Computed values

With r²SCAN, we obtain for Ba₂Sr₃NiCu₄ (Cmcm) a shear modulus G of 13 GPa and a Young's modulus of 33 GPa.

Calculations on LaPd₇ (P6₃/mmc) with r²SCAN yield an incompressibility of 145 GPa.

With HSEsol, we obtain for CuIn₁₅Te₈S₁₆ (Cm) a calculated energy band gap of 0.77 eV.

With r²SCAN, we obtain for a PtCuAl₄(100) slab (P4/mmm) a surface energy γ of 1.50 J m⁻².

Calculations on Sr₃Lu₂Si₃O₁₂ (Ia3̄d) (site: Sr) with an estimate of Ce³⁺'s light (PBEsol ΔSCF and a learned potential's force constants) yield a predicted Stokes shift ΔS of the Ce³⁺ activator of 0.26 eV and an est. emission FWHM per band (Ce³⁺ doublet, 300 K) of 216 meV.

Calculations on Pd₂S₃ (Pmmn) with G0W0 from r²SCAN (with r²SCAN's spin-orbit coupling added) yield a calculated G0W0+SOC direct band gap of 1.02 eV and a lowest direct bandgap relative to the fundamental bandgap (one-shot GW with spin-orbit interaction) of 0.26 eV.

Calculations on K₂CaBr₄ (Pbam) with DD-r²SCANH with spin-orbit coupling yield an Eg^dir − Eg (DD-r2SCANH) of 0.00 eV.

Calculations on Mg3Mo7O24 (P21) with r²SCAN+U yield a V/N of 17.2 Å^3/atom.

With r²SCAN, we obtain for K₅InMo₄O₁₆ (C2/c) a theoretical density of 3.72 g/cc, a formation energy ΔEcp relative to the most competing phases of -12 meV atom⁻¹ and a cohesive energy (E_coh) of 5.10 eV per atom.

With r²SCAN+rVV10, we obtain for Cs₂NaAs (P6₃/mmc) a V/N of 39.0 Å^3/atom.

With r²SCAN+rVV10, we obtain for GeH₂TeO₆ (P1) a net magnetization of 0.00 Bohr magnetons per atom.

With r²SCAN, we obtain for MoO(PO4) (P4/n) a maximum on-site magnetic moment of 0.40 μ_B, a magnetisation μ0M of 0.00 T and an energy change from FM to the most stable non-FM ordering of -1 meV per magnetic atom.